crystal & symmetry & system & expt. & method & remark & result \\
\hline
AgNiF4 & P21/c & - & - & DFT-r2SCAN & - & largest atomic spin magnetic moment 1.680 μB \\
Ge1 O2 S2 Sn1 & Cmmm, #65 & at 16 GPa & - & DFT (LDA) & doubtful & electronic DOS in a window of about ±0.2 eV centered on the Fermi energy 0.091 states/eV per atom \\
ZnCdGa4O8 & F-43m & at 7.5 GPa & - & DFT-PBEsol & - & cell length a 8.395 Å; density 6.565 g/cm3; mean distance to the closest neighbouring atom 1.978 Å; shortest Zn nearest-neighbour distance 1.983 Å; d$_{max}$ from Zn to its first coordination shell 1.983 Å; ΔV/V$_0$ -3.780 % \\
Nb5P6 & P63/mcm & - & - & optB88-vdW & - & theoretical energy gap 0.00 eV \\
ordered ZnS$_{0.5}$Se$_{0.5}$ & P3m1, #156 & (11$\bar{2}$0) biaxial strain, ε = +2% & - & DFT-r2SCAN & - & out-of-plane strain normal to (11$\bar{2}$0) -1.467 % \\
ordered Sn$_{0.5}$Si$_{0.5}$O$_2$ & Cmmm, #65 & +1.5% biaxial strain parallel to (001), zero out-of-plane strain & - & DFT-PBEsol & - & elastic strain energy 6.418 meV/atom; avg. in-plane stress (+ = tension) 7.153 GPa \\
TiSnS3Se & P3m1 & - & - & vdW-DF-cx & doubtful: it includes the strain energy of another functional's geometry & formation enthalpy -0.90 eV/atom \\
As1 Na1 Zn1 & P4/nmm, #129 & (001) biaxial strain, ε = +0.75% & - & DFT-PBE & without LO-TO splitting & highest-frequency Γ mode without LO–TO splitting 215 cm-1 \\
ordered Hf$_{0.5}$Zr$_{0.5}$N & R$\bar{3}$m, #166 & -2.25% biaxial strain parallel to (0001), zero out-of-plane strain & - & PW91 & - & electronic DOS in a window of about ±0.2 eV centered on the Fermi energy 0.297 states/eV per atom; average v$_F$ 8.661 10⁵ m/s; elastic strain energy 24.66 meV/atom; avg. in-plane stress (+ = tension) -15.30 GPa \\
Au1 N1 P1 Tl1 & R3m, #160 & at 3 GPa & - & DFT-PBE & - & density of states at the Fermi level 0.578 states/eV per atom \\
hcp Sc & P6$_3$/mmc, #194 & at 3 GPa & Sc (P63/mmc) at ambient pressure: highest zone-centre phonon = 230.5 cm⁻¹ (inelastic neutron scattering) & MACE-MPA-0 (machine-learned potential) & without LO-TO splitting & highest-frequency Γ mode without LO–TO splitting 241 cm-1 \\
bcc Nb & - & - & - & revPBE & - & electronic DOS in a window of about ±0.2 eV centered on the Fermi energy 1.571 states/eV per atom; average v$_F$ 5.437 10⁵ m/s \\
monoclinic HfO2 & P21/c & +2.4% biaxial strain in the (001) plane & unstrained HfO2 (P21/c): volume = 11.53 Å³/atom (diffraction) & DFT-r2SCAN & - & atomic volume 11.7 Å^3/atom \\
tetragonal PbTiO$_3$ & - & - & - & DFT (LDA) & - & theoretical E$_g$ (direct) 2.200 eV \\
O6 Sr1 V2 Y1 & Pmn2$_1$, #31 & - & - & PBE+U & - & theoretical k-mesh bandgap (can be wider than the actual bandgap, values under 0.1 eV given as 0) 0.00 eV \\
Cd5 S3 Se3 Zn1 & P3m1, #156 & - & - & PBE+rVV10L & - & theoretical E$_g$ (direct) 0.618 eV \\
TiO2 & P3121 & -1% biaxial strain in the (0001) plane & unstrained TiO2 (phase not stated): band gap = 3.0 eV (298 K) & DFT-PBEsol & - & theoretical energy gap 3.41 eV \\
CsCl-type LiAg & Pm-3m & - & volume = 15.90 Å³/atom (diffraction) & DFT (LDA) & - & atomic volume 14.2 Å^3/atom \\
In4 S2 Se1 Te1 & P3m1, #156 & (0001) biaxial strain, ε = +0.5% & - & PET-MAD-S 1.6+D3(BJ) (machine-learned potential) & - & atomic volume 29.4 Å^3/atom \\
ordered GaAs$_{0.25}$Sb$_{0.75}$ & Amm2, #38 & - & - & SevenNet-l3i5 (machine-learned potential) & - & atomic volume 27.9 Å^3/atom \\
ordered W$_{0.25}$Mo$_{0.75}$Te$_2$ & Imm2, #44 & +1% uniaxial deformation along [001] & - & rev-vdW-DF2 & - & elastic strain energy 0.885 meV/atom; uniaxial normal stress (compression negative) 1.157 GPa \\
TaW6 & I4/mmm & - & - & PET-MAD-S 1.6 (machine-learned potential) & - & formation enthalpy -0.04 eV/atom \\
Hf1 O8 Sn1 Zr2 & Amm2, #38 & - & - & DFT-PBEsol & - & atomic volume 11.1 Å^3/atom \\
Hg5 S2 Se2 Te1 & I$\bar{4}$m2, #119 & - & - & DFT-PBEsol & - & atomic volume 28.6 Å^3/atom \\